| formula | symmetry | case | functional | V/N [A^3/atom] | observed |
|---|---|---|---|---|---|
| rutile germanium dioxide | #136 | under uniaxial strain of +2% in the [001] direction | rigid-ion Morse (force field) | 9.5 | unstrained GeO2 (P42/mnm): volume 9.20 Å³/atom (diffraction) |
| ScLi₂O₆I | #148 | external pressure of 8 GPa | PET-OMat-S (machine-learned potential) | 10.3 | - |
| MoHf₂ | #63 | under uniaxial strain of +2% in the [010] direction | DFT-r2SCAN | 19.9 | - |
| YAsO₃ | #160 | - | DFT-r2SCAN | 17.4 | - |
| VNb₃C₂N₂ | #25 | - | DFT-PBEsol | 10.3 | - |
| Ag₄Mg₂La | #139 | - | DFT-r2SCAN | 20.8 | - |
| HgTi₈ | #139 | - | DFT-r2SCAN | 17.5 | - |
| ZnMg₃O₄ | #65 | (001) plane strained biaxially by +2.4% | PET-MAD-S 1.6 (machine-learned potential) | 9.7 | - |
| Ta₂ZrNbSi₂ | #107 | - | r2SCAN+SOC | 17.4 | - |
| Cs2KRbPt2C4 | Cm | -1% biaxial strain in the (010) plane | PET-OMat-S (machine-learned potential) | 27.8 | - |
| HfMoN2 | P-6m2 | - | BEEF-vdW | 12.8 | - |
| Al₃NiIr₂Ti₃ | #189 | - | DFT (LDA) | 14.2 | - |
| AlAuHf | #194 | - | SevenNet-l3i5 (machine-learned potential) | 18.2 | - |
| Sc₂SbBi | #194 | - | SevenNet-l3i5 (machine-learned potential) | 26.5 | - |
| GaIn₂Ag₃Te₆ | #5 | - | r2SCAN+D3(BJ)-ATM | 32.4 | - |
| Zn₃CdS₂Se₂ | #38 | - | DFT-HSE06 | 22.9 | - |
| BCl3 | P63/m | at 2 GPa | vdW-DF3-opt2 | 21.1 | BCl3 (P63/m) at ambient pressure: volume 26.21 Å³/atom (diffraction) |
| Ni₃Fe₆SiGe₂ | #44 | - | PET-OMat-S (machine-learned potential) | 11.7 | - |
| CdAlAsSe | R3m | -2% biaxial strain in the (0001) plane | DFT-r2SCAN | 24.7 | - |
| Sn6STe5 | C2/m | - | DFT-PBEsol | 29.7 | - |
| ScClI₂ | #12 | - | r2SCAN+rVV10 | 35.6 | - |
| AlKSe₂ | #122 | - | DFT-PBEsol | 28.1 | - |
| fluorite-type cobalt disilicide | - | - | DFT-r2SCAN | 12.5 | volume 12.87 Å³/atom (diffraction) |
| Au₂KRbSeS | #38 | - | r2SCAN+SOC | 30.3 | - |